Simulation summary

r²SCAN+rVV10 gives Ti2O7S (No. 22) a mass density of 3.08 g/cm^3, an E_compound − E_competing phases of 57 meV per atom and a cohesive energy of 5.83 eV/atom.
r²SCAN, averaged at 300 K gives cubic perovskite TiBaO3 a direction-averaged hole mass of 1.942 mₑ.
DFT (r2SCAN) predicts that WPb2O4F2 (No. 41) has a mean atomic volume of 14.8 Å^3/atom.
r²SCAN, of the electrons alone, at long wavelengths gives UV2O8 (C2/m) a RI of 2.516 and a birefringence magnitude of 0.450.
r²SCAN+rVV10 predicts that InGe2As3Te (No. 8) has a magnetic moment of 0.00 μ_B/atom.
rev-vdW-DF2 gives Sn2Sr3GeTe6 (No. 6) a mean atomic volume of 34.8 Å^3/atom.
DFT (r2SCAN) gives Li2HgIn (Fm-3m) an E_f of -0.35 eV/atom.
BEEF-vdW against the same mixture gives LuCBr (C2/m) (compare: mixture) a BEEF-vdW decomposition energy ΔE_d (compound minus competing-phase mixture) of 62 meV per atom.
hybrid DFT (HSE06) gives NiLiO2 (No. 14) a highest magnetic moment on any atom of 0.91 Bohr magnetons, a μ_0M_s of 0.00 T and an energy of the lowest non-ferromagnetic order relative to the ferromagnetic state of -2 meV per magnetic atom.
r²SCAN+rVV10 predicts that Y2HTe2 (No. 187) has a magnetic moment of 0.00 μ_B/atom.
r²SCAN+rVV10 gives Nb2Rb2OSe5 (No. 4) a mean atomic volume of 29.4 Å^3/atom.
r²SCAN+rVV10 predicts that CsBi(SO4)2 (P-3) has an E_f of -1.70 eV/atom.
DFT (PBEsol) predicts that InNaSe2 (No. 122) has a mean atomic volume of 29.9 Å^3/atom. In experiments on InNaSe2 (R-3m), the volume is 23.79 Å³/atom (diffraction).
r²SCAN+rVV10 predicts that SnNaBr3 (No. 9) has a theoretical smallest valence-to-conduction band separation at the same k-point of 2.81 eV.
r²SCAN+rVV10 predicts that Rb2ZnTe3 (C2/m) (remark: without LO-TO splitting) has a top zone-centre optical mode of 190 cm^-1.
r²SCAN with independent particles and HSE06's gap, where absorption reaches 1 per μm gives NbS2ICl (No. 2) (gap: HSE06, wavelength: 1550, thickness: 500) (remark: by direct transitions alone, 0.51 eV above the indirect gap) a threshold energy hν for an absorption coefficient of 1 per micron of 2.70 eV.
DFT (r2SCAN) gives NbCsF6 (No. 148) a mass density of 3.90 g/cm^3, an E_compound − E_competing phases of -39 meV per atom and a cohesive energy of 4.98 eV/atom.
r²SCAN+U predicts that Li3FeMoO5 (P-1) (remark: the magnetic order is undecided) has a highest magnetic moment on any atom of 3.93 Bohr magnetons, a μ_0M_s of 0.00 T and an energy of the lowest non-ferromagnetic order relative to the ferromagnetic state of -67 meV per magnetic atom.
r²SCAN+rVV10 predicts that InLuTe (No. 129) has a plasma energy (minimum over polarisation directions) of 3.56 eV.
DFT (r2SCAN) gives PaSr3KO6 (No. 167) a magnetic moment of 0.00 μ_B/atom.
DFT (r2SCAN) predicts that IrLi3 (No. 225) has a mass density of 6.79 g/cm^3, an E_compound − E_competing phases of 268 meV per atom and a D(E_F) of 0.16 per eV per atom.
r²SCAN+rVV10 predicts that AlCs3Cl6 (No. 225) has a magnetic moment of 0.00 μ_B/atom.
DFT (r2SCAN) gives Be2CuTi (No. 166) an E_f of -0.20 eV/atom.
DFT (r2SCAN) gives ZnPtGe (No. 129) a magnetic moment of 0.00 μ_B/atom.
DFT (PBEsol) predicts that IrTh2N2 (No. 139) has an E_f of -1.45 eV/atom.
r²SCAN, from the optical spectrum gives BeRh5Mg2B2 (No. 127) an ω_p,intra of 4.89 eV.
r²SCAN+rVV10 gives Al3InP4 (No. 160) a mass density of 3.07 g/cm^3, an E_compound − E_competing phases of 23 meV per atom and a cohesive energy of 4.12 eV/atom.
DFT (r2SCAN) predicts that rocksalt NdN has an E_f of -1.60 eV/atom. Experiment gives it a formation enthalpy of -327 kJ/mol (rock salt).
r²SCAN+rVV10 predicts that CoAgK2F6 (No. 148) has a mean atomic volume of 14.1 Å^3/atom.
DD-r²SCANH with spin-orbit coupling predicts that Li2RbAsS4 (No. 121) has a difference between the lowest direct and fundamental band gaps (E_dir − E_g) in DD-r2SCANH of 0.01 eV.
DFT (PBEsol) gives Bi2SrLiBr (No. 129) (wavelength: 633, thickness: 10) a plasma energy (minimum over polarisation directions) of 0.52 eV, a reflectance at 633 nm of 65 %, a negative of the ratio of the real to the imaginary part of the permittivity at 633 nm of 1.25, a CIELAB L* of 82, an a* of -2 and a colour coordinate b* of 16.
DFT (r2SCAN) predicts that Rb2LiAlF6 (Fm-3m) has an electronic part of the relative permittivity (ε_el) of 2.11, a frequency of the softest optical mode at the Brillouin-zone center of 117 cm^-1, a maximum phonon frequency ω_max at Γ (with NAC) of 618 cm^-1 and an average frequency ω_avg of the polar lattice vibrations of 158 cm^-1.